Computed values

hexagonal MoSi2 (space group P6222, No. 180) | r2SCAN meta-GGA | cell volume per atom 13.3 Å³/atom [lab value: MoSi2 (I4/mmm): volume = 13.42 Å³/atom (diffraction)]